- As2BaZn2 (space group Pnma): HSE06+D3 atomic volume 22.1 Å³ per atom; vs experiment: volume 23.19 Å³/atom (diffraction)
- BePt7SiTi (space group I4mm): r²SCAN net magnetic moment μ 0.00 μB per atom